First-principles data

PBE0 gives cubic Laves phase LuAl₂ [Fd3̄m, cubic] a cell length a of 7.739 Å. Experiment gives LuAl2 (Fd-3m) a = 7.744 Å (powder XRD).

RPBE predicts that K₃GdF₆ [P2₁/c, monoclinic] has a cell length a of 6.612 Å, a length of lattice vector b of 6.830 Å, a c-axis lattice parameter of 11.544 Å and a β angle of 124.38 degrees. In experiments on it, a = 6.376, b = 6.592 Å (single crystal, single-crystal X-ray diffraction, on the paper's own axes).